Simulation summary

When half-Heusler TaRhSn (+1.5% (001) biaxial strain) is calculated with r2SCAN, the mass per unit volume is 11.26 g cm⁻³, the average nearest-neighbour interatomic distance is 2.682 Å, the shortest Rh–neighbor distance in the first coordination shell is 2.682 Å, the d_max from Rh to its first coordination shell is 2.682 Å and the (001) out-of-plane strain is -1.427 %.

We ran r2SCAN on the Hf-Co compound Hf5Co [P4/mmm] and found that its mass per unit volume is 13.23 g cm⁻³, its average nearest-neighbour interatomic distance is 2.923 Å, its lattice constant a is 3.171 Å, its c-axis length is 11.87 Å and its mean first-shell distance at the Hf site is 3.094 Å.

We ran r2SCAN+rVV10 on Re3MoSe2Te6 [P3m1] and found that its mass per unit volume is 8.895 g cm⁻³, its average nearest-neighbour interatomic distance is 2.656 Å, its lattice constant a is 3.549 Å, its c-axis length is 27.01 Å and its mean distance d_avg of the 6 nearest atoms from the Re site is 2.635 Å.

Experiment gives LuF3 (Pnma) a density of 8.33 g/cm³ (given as specific gravity). We ran r2SCAN on the lutetium fluoride LuF3 [P-3m1] and found that its mass per unit volume is 6.971 g cm⁻³, its average nearest-neighbour interatomic distance is 2.207 Å, its lattice constant a is 3.866 Å, its c-axis length is 4.268 Å and its smallest separation between any lutetium atom and another atom is 2.134 Å.

When the strontium hafnium palladium arsenide SrHfPdAs2 [I-4m2] is calculated with r2SCAN, the mass per unit volume is 7.560 g cm⁻³, the average nearest-neighbour interatomic distance is 2.786 Å, the lattice constant a is 4.126 Å, the c-axis length is 13.48 Å and the mean distance d_avg of the 8 nearest atoms from the Pd site is 2.776 Å.

We ran r2SCAN on the yttrium zirconium arsenide Y2ZrAs3 [I4/mmm] and found that its mass per unit volume is 5.939 g cm⁻³, its average nearest-neighbour interatomic distance is 2.799 Å, its lattice constant a is 4.027 Å, its c-axis length is 17.03 Å and its mean distance d_avg of the 6 nearest atoms from the As site is 2.845 Å.

In the lab, SrO (Fm-3m) shows a density of 5.009 g/cm³ (298 K). When SrO [P63/mmc] (started as P63/mmc) is calculated with r2SCAN, the mass per unit volume is 4.236 g cm⁻³, the average nearest-neighbour interatomic distance is 2.465 Å, the lattice constant a is 4.270 Å, the c-axis length is 5.144 Å and the smallest separation between any strontium atom and another atom is 2.465 Å.

When the Sc-Cu-Sn compound Sc3Cu2Sn3 [P-62m] is calculated with r2SCAN, the mass per unit volume is 6.355 g cm⁻³, the average nearest-neighbour interatomic distance is 2.762 Å, the lattice constant a is 7.388 Å, the c-axis length is 3.417 Å and the mean distance d_avg of the 11 nearest atoms from the Cu site is 2.927 Å.

When TaCuPtPd [I-4m2] is calculated with r2SCAN, the mass per unit volume is 15.42 g cm⁻³, the average nearest-neighbour interatomic distance is 2.709 Å, the lattice constant a is 3.831 Å, the c-axis length is 8.013 Å and the mean distance d_avg of the 12 nearest atoms from the Cu site is 2.751 Å.

We ran r2SCAN+D3(BJ) on SnHfSSe3 [P3m1] and found that its mass per unit volume is 6.294 g cm⁻³, its average nearest-neighbour interatomic distance is 2.647 Å, its lattice constant a is 3.747 Å, its c-axis length is 12.29 Å and its mean distance d_avg of the 6 nearest atoms from the Hf site is 2.667 Å.

We ran r2SCAN on the strontium magnesium zirconium nitride SrMg2Zr3N6 [C2/m] and found that its mass per unit volume is 5.365 g cm⁻³, its average nearest-neighbour interatomic distance is 2.233 Å, its lattice constant a is 5.700 Å, its cell length b is 9.868 Å, its c-axis length is 5.758 Å and its conventional-cell β is 109.3 deg.

When the cesium rubidium lithium iodide CsRbLi2I4 [Imm2] is calculated with r2SCAN, the mass per unit volume is 3.686 g cm⁻³, the average nearest-neighbour interatomic distance is 3.019 Å, the lattice constant a is 4.713 Å, the cell length b is 8.282 Å, the c-axis length is 17.08 Å and the average distance d_avg from Cs to the 16 nearest atoms is 4.339 Å.

We ran r2SCAN on the yttrium tin nitride YSn2N3 [I4/mmm] and found that its mass per unit volume is 7.071 g cm⁻³, its average nearest-neighbour interatomic distance is 2.415 Å, its lattice constant a is 3.415 Å, its c-axis length is 14.84 Å and its mean distance d_avg of the 6 nearest atoms from the Sn site is 2.434 Å.

We ran r2SCAN on SrCa5P3At3 [Cm] and found that its mass per unit volume is 4.400 g cm⁻³, its average nearest-neighbour interatomic distance is 3.015 Å, its lattice constant a is 7.575 Å, its cell length b is 13.12 Å, its c-axis length is 8.082 Å and its conventional-cell β is 108.2 deg.

We ran r2SCAN on InGa6N4Sb3 [Cm] and found that its mass per unit volume is 6.205 g cm⁻³, its average nearest-neighbour interatomic distance is 2.128 Å, its lattice constant a is 13.97 Å, its cell length b is 3.257 Å, its c-axis length is 11.23 Å and its conventional-cell β is 92.16 deg.

When the sodium lanthanum yttrium telluride Na2LaYTe4 [P2/m] is calculated with r2SCAN, the mass per unit volume is 4.879 g cm⁻³, the average nearest-neighbour interatomic distance is 3.168 Å, the lattice constant a is 7.856 Å, the cell length b is 4.533 Å, the c-axis length is 7.938 Å and the conventional-cell β is 109.2 deg.

When MgZn2SbS4 [I-42m] is calculated with r2SCAN, the mass per unit volume is 3.639 g cm⁻³, the average nearest-neighbour interatomic distance is 2.417 Å, the lattice constant a is 5.524 Å, the c-axis length is 12.12 Å and the mean distance d_avg of the 4 nearest atoms from the Zn site is 2.353 Å.

When the rubidium sodium iodide Rb3Na2I5 [Immm] is calculated with r2SCAN, the mass per unit volume is 3.719 g cm⁻³, the average nearest-neighbour interatomic distance is 3.396 Å, the lattice constant a is 4.572 Å, the cell length b is 6.327 Å, the c-axis length is 28.92 Å and the mean distance d_avg of the 5 nearest atoms from the Na site is 3.138 Å.

We ran PBEsol on CrCo2 [Immm] and found that its mass per unit volume is 9.112 g cm⁻³, its average nearest-neighbour interatomic distance is 2.432 Å, its lattice constant a is 2.432 Å, its cell length b is 3.461 Å, its c-axis length is 7.356 Å and its mean distance d_avg of the 12 nearest atoms from the Co site is 2.443 Å.

We ran PBEsol on SiCO4 [C2221] and found that its mass per unit volume is 2.825 g cm⁻³, its average nearest-neighbour interatomic distance is 1.426 Å, its lattice constant a is 6.262 Å, its cell length b is 6.267 Å, its c-axis length is 6.237 Å and its average distance d_avg from Si to the 4 nearest atoms is 1.634 Å.

We ran r2SCAN on L12 PtPd3 and found that its mass per unit volume is 14.27 g cm⁻³, its average nearest-neighbour interatomic distance is 2.766 Å, its lattice constant a is 3.912 Å and its mean distance d_avg of the 12 nearest atoms from the Pd site is 2.766 Å.

In the lab, LuRu (Pm-3m) shows a = 3.329 Å (diffraction). We ran r2SCAN on the Lu-Ru compound LuRu [Pm-3m] and found that its mass per unit volume is 12.61 g cm⁻³, its average nearest-neighbour interatomic distance is 2.869 Å, its lattice constant a is 3.312 Å and its mean distance d_avg of the 8 nearest atoms from the Lu site is 2.869 Å.

When TiZrCGe [P-6m2] is calculated with r2SCAN, the mass per unit volume is 6.223 g cm⁻³, the average nearest-neighbour interatomic distance is 2.354 Å, the lattice constant a is 3.214 Å, the c-axis length is 13.34 Å and the mean distance d_avg of the 3 nearest atoms from the Ti site is 2.154 Å.

When the Zr-W-Cr compound Zr4WCr [P4/mmm] is calculated with r2SCAN, the mass per unit volume is 8.175 g cm⁻³, the average nearest-neighbour interatomic distance is 2.896 Å, the lattice constant a is 3.395 Å, the c-axis length is 10.58 Å and the mean distance d_avg of the 14 nearest atoms from the Zr site is 3.194 Å.

We ran HSE06 on Li4Si2SeS5 [P1] and found that its mass per unit volume is 2.227 g cm⁻³, its average nearest-neighbour interatomic distance is 2.214 Å, its lattice constant a is 6.359 Å, its cell length b is 6.567 Å, its c-axis length is 6.796 Å and its average distance d_avg from Se to the 4 nearest atoms is 2.503 Å.

In experiments on EuZnSi (P63/mmc), a = 4.302, c = 8.616 Å (diffraction). We ran PBEsol on the europium zinc silicide EuZnSi [P63/mmc] and found that its mass per unit volume is 6.543 g cm⁻³, its average nearest-neighbour interatomic distance is 2.669 Å, its lattice constant a is 4.189 Å, its c-axis length is 8.197 Å and its mean distance d_avg of the 12 nearest atoms from the Eu site is 3.170 Å.

We ran r2SCAN on Ba2GeSe4 [Ama2] and found that its mass per unit volume is 4.780 g cm⁻³, its average nearest-neighbour interatomic distance is 2.595 Å, its lattice constant a is 10.72 Å, its cell length b is 11.06 Å, its c-axis length is 7.770 Å and its mean distance d_avg of the 8 nearest atoms from the Ba site is 3.454 Å.

When the Sc-Co-Pt compound Sc5Co4Pt [P4/mmm] is calculated with r2SCAN, the mass per unit volume is 6.817 g cm⁻³, the average nearest-neighbour interatomic distance is 2.723 Å, the lattice constant a is 3.181 Å, the c-axis length is 15.78 Å and the mean distance d_avg of the 8 nearest atoms from the Pt site is 2.817 Å.

We ran HSE06 on Cs3InCl6 [R-3] and found that its mass per unit volume is 3.175 g cm⁻³, its average nearest-neighbour interatomic distance is 2.821 Å, its lattice constant a is 8.342 Å, its c-axis length is 18.91 Å and its average distance d_avg from Cs to the 6 nearest atoms is 3.523 Å.

We ran r2SCAN on K2CdSiSe4 [I-42m] and found that its mass per unit volume is 3.444 g cm⁻³, its average nearest-neighbour interatomic distance is 2.557 Å, its lattice constant a is 5.830 Å, its c-axis length is 15.16 Å and its mean distance d_avg of the 4 nearest atoms from the K site is 3.166 Å.

When Zr2AuCu [P4/mmm] is calculated with PBEsol, the mass per unit volume is 10.17 g cm⁻³, the average nearest-neighbour interatomic distance is 2.840 Å, the lattice constant a is 3.335 Å, the c-axis length is 6.503 Å and the mean distance d_avg of the 12 nearest atoms from the Cu site is 2.974 Å.

When the magnesium gold gallium sulfide Mg2AuGaS4 [I-42m] is calculated with r2SCAN, the mass per unit volume is 4.210 g cm⁻³, the average nearest-neighbour interatomic distance is 2.354 Å, the lattice constant a is 5.689 Å, the c-axis length is 10.81 Å and the mean distance d_avg of the 4 nearest atoms from the Au site is 2.538 Å.